Simulation summary

r2SCAN predicts that Be1 Se2 Zn1 (R3m, #160) ((0001) in-plane biaxial strain of +0.5%) (remark: doubtful) has an average electron effective mass of 0.18 m_e.
WC gives ordered HgSe0.25S0.75 (P-43m, #215) a theoretical electronic band gap of 0.00 eV.
r2SCAN gives TiRuAl (I4mm) a B0 of 173 GPa.
PET-OMAD-S (machine-learned potential) predicts that C1 Mo1 W1 (Pmn2_1, #31) has a mean atomic volume of 12.2 A^3/atom.
PBEsol gives table salt (NaCl) (under an applied pressure of 4 GPa) a mean atomic volume of 19.5 A^3/atom. In the lab, NaCl (Fm-3m) at ambient pressure shows a volume of 22.19 Å³/atom (diffraction).
PET-MAD-S 1.6+D3(BJ) (machine-learned potential) predicts that aluminium nitride (AlN) (+2% equibiaxial strain in (0001), other strain components zero) has an energy difference ΔE with respect to the unstrained lattice of 12.40 meV/atom and a mean in-plane stress σ∥ (positive = tensile) of 9.215 GPa.
LDA gives rock-salt YS (Fm-3m) (at 1.5 GPa) an electronic DOS in a window of about ±0.2 eV centered on the Fermi energy of 0.419 states/eV per atom, a Fermi-surface average of vF of 9.352 10⁵ m/s, a Hill shear modulus of 54.64 GPa, a Hill Young's modulus EH of 142.0 GPa, an elastic stiffness constant C11 of 298.0 GPa and an elastic stiffness constant C12 of 27.68 GPa. In the lab, YS (Fm-3m) at ambient pressure shows a Young's modulus of 125.5 GPa (single crystal, isotropic average of ultrasonic single-crystal elastic constants), a C11 of 250 GPa and a C12 of 20 GPa. In the lab, YS (NaCl type, Fm-3m) at ambient pressure shows a shear modulus of 48.88 GPa (polycrystal).
PBEsol predicts that LiGaSe2 (I-42d) has a B0 of 39 GPa.
WC gives L12 ScPd3 (Pm-3m) a theoretical electronic band gap of 0.00 eV.
EAM (force field) gives Mo2 Ta1 Ti1 (P4mm, #99) a mean atomic volume of 16.5 A^3/atom.
HSE06@PBE gives Al1 B1 P2 (P3m1, #156) a theoretical minimum vertical band gap of 2.112 eV.
LDA predicts that Al2 Ga1 N4 Sc1 (R-3m, #166) has a harmonic mean of the directional hole effective masses of 0.707 m_e.
GFN1-xTB (tight binding) gives c-boron nitride an average electron effective mass of 0.92 m_e.
WC predicts that D022 HfAl3 (I4/mmm) has a theoretical electronic band gap of 0.00 eV.
PBEsol predicts that Al2 Ti3 W3 (R32, #155) has a density of 10.05 g/cm3, an avg. NN distance rNN of 2.553 angstrom, a lattice constant a of 7.086 angstrom, a c lattice constant of 8.536 angstrom and a ⟨dNN⟩ (Ti site, 14-fold coordination) of 2.906 angstrom.
PBEsol gives As1 Ga1 In1 Sb1 (P4mm, #99) (remark: without LO-TO splitting) a top zone-centre optical mode of 203 cm-1.
LDA gives Au1 Ge1 La1 (P6_3mc, #186) ((0001) in-plane biaxial strain of -0.75%) a mean atomic volume of 22.4 A^3/atom. In experiments on unstrained Au1 Ge1 La1 (P63mc), the volume is 23.45 Å³/atom (diffraction).
PBEsol gives AlB2-type TaB2 (P6/mmm) (at 8 GPa) an electronic DOS in a window of about ±0.2 eV centered on the Fermi energy of 0.310 states/eV per atom, a Fermi-surface average of vF of 9.162 10⁵ m/s, a direction-averaged ωp of 9.441 eV, an unscreened plasma energy in the basal plane of 9.301 eV, a c-axis Drude plasma frequency of 9.716 eV and a direction-averaged resistivity scaling figure of merit (ρ0λ) of 5.563 10⁻¹⁶ Ω m².
LDA predicts that La4 P1 Te3 (Pm-3m, #221) has a ΔHf of -1.56 eV per atom.
PET-OMAD-S (machine-learned potential) gives Mo1 P3 Ta1 W1 (P-6, #174) a lowest zone-center optical phonon frequency (negative if imaginary) of 143.3 cm-1.
PBEsol gives BaSr3F8 (Pm-3m) an εs of 7.5.
LDA predicts that B4 Mg1 Sc1 (Pmmm, #47) has a mean atomic volume of 9.4 A^3/atom.
PBEsol predicts that B2 AuZn (Pm-3m, #221) has a lattice constant a of 3.128 angstrom, a density of 14.23 g/cm3, an avg. NN distance rNN of 2.709 angstrom, a minimum distance from Zn to its nearest neighbors of 2.709 angstrom and a longest Zn–neighbour distance in the first coordination sphere of 2.709 angstrom. Experimentally, AuZn (Pm-3m) has a = 3.157 Å (CsCl type).
PBE predicts that β-LiAl (Fd-3m) (+2% biaxial strain in the (001) plane, other dimensions held) has a (ρλ)_ab of 30.13 10⁻¹⁶ Ω m², a ρλ along the c-axis of 38.66 10⁻¹⁶ Ω m², an energy difference ΔE with respect to the unstrained lattice of 3.879 meV/atom and a mean in-plane stress σ∥ (positive = tensile) of 1.894 GPa.
PBEsol on HSE06 bands + SOC predicts that ordered Mg0.5Zn0.5Se (R-3m, #166) (-1.2% [0001] uniaxial strain) has an isotropically averaged electron mobility μe at room temperature of 172.6 cm2/V·s, an electron mobility along the stress direction at room temperature of 171.4 cm2/V·s, a μn (⊥ stress, avg., 300 K) of 173.2 cm2/V·s, a directionally averaged hole mobility at room temperature of 14.87 cm2/V·s, a μp (∥ stress, 300 K) of 23.63 cm2/V·s and an average μh normal to the stress axis at room temperature of 10.49 cm2/V·s.
PBEsol predicts that CaHgZnTe3 (P3m1) has a lowest zone-center optical phonon frequency (negative if imaginary) of 10.88 cm-1.
PBEsol predicts that As1 Cu1 Li2 (P6_3/mmc, #194) has a mean atomic volume of 14.6 A^3/atom.
PBEsol gives As1 B2 N1 (P-4m2, #115) ((001) in-plane biaxial strain of +1%) an elastic-constant Debye temperature TD of 913.0 K.
MACE-MPA-0+D3(BJ) (machine-learned potential) predicts that bronze-phase titania has a mean atomic volume of 12.1 A^3/atom. In the lab, TiO2 (P42/mnm) shows a volume of 10.39 Å³/atom (diffraction).
PBEsol predicts that C3 Si2 Ti1 (I-4m2, #119) ((001) in-plane biaxial strain of +1%) has a relative change in the (001) interplanar spacing of -0.868 %.
PBE predicts that Al3 Cu1 (Pm-3m, #221) (remark: doubtful: it includes the strain energy of another functional's geometry) has a mixing energy relative to Cu and Al in the Fm-3m structure of -51.03 meV/atom.
PBE gives RhIrAl2 (P4/mmm) a lowest zone-center optical phonon frequency (negative if imaginary) of 116.9 cm-1.